DFT results

Crystal & Symmetry & Method & Atomic volume [Å3/atom] & measured \\
\hline
YSnVS$_5$ & P2$_1$/m & r2SCAN+rVV10 & 21 & - \\
NaBaAlWO$_6$ & P4$_2$/mmc & DFT (r2SCAN) & 12 & - \\
PdN$_2$O$_2$F$_4$ & Cmce & DFT (r2SCAN) & 15 & - \\
TaVO$_3$F$_4$ & Cc & DFT (r2SCAN) & 15 & - \\
NiGe$_4$ & P3$_1$21 & DFT (r2SCAN) & 17 & - \\
Zn3SnSe5 & R3m & r2SCAN+rVV10 & 24 & - \\
CaPbO3 & R3c & DFT (r2SCAN) & 14 & - \\
SnSi$_6$ & C2/m & DFT (r2SCAN) & 22 & - \\
Cu$_3$FeGa$_2$Rh$_2$O$_9$ & P-6m2 & r2SCAN+U & 11 & - \\
ZnSbCl$_7$ & P-1 & r2SCAN+rVV10 & 25 & - \\
MgNiFeSnSe4 & Pmm2 & r2SCAN+rVV10 & 22 & - \\
zinc-blende FeAs & F-43m & DFT (r2SCAN) & 21 & FeAs (Pnma): volume 13.81 Å³/atom (diffraction) \\
Mg$_3$NTe$_2$ & P-3m1 & r2SCAN+rVV10 & 19 & - \\
CuSbTe$_2$ & R-3m & r2SCAN+rVV10 & 25 & - \\
low-temperature 4H-SrMnO$_3$ & - & r2SCAN+U & 12 & SrMnO3 (P63/mmc): volume 11.64 Å³/atom (diffraction) \\
LiY$_2$ZrON$_3$ & R3m & r2SCAN+rVV10 & 13 & - \\
Mg$_2$CoSe$_3$ & Cm & r2SCAN+rVV10 & 20 & - \\
SrY$_3$HfN$_5$ & P2/m & DFT (r2SCAN) & 15 & - \\
WBi3 & P-3m1 & r2SCAN+rVV10 & 30 & - \\
Fe$_4$CoPd$_3$Al$_8$ & I4/mmm & r2SCAN+rVV10 & 13 & - \\
MnRhZrO$_5$ & P2$_1$/c & r2SCAN+U & 11 & - \\
Sn & P-4m2 & r2SCAN+rVV10 & 33 & Sn (I41/amd): volume 27.06 Å³/atom (298 K, diffraction) \\
PtCu$_{22}$Au$_4$ & F-43m & DFT (r2SCAN) & 13 & - \\
NiScAlS4 & P21/m & r2SCAN+rVV10 & 20 & - \\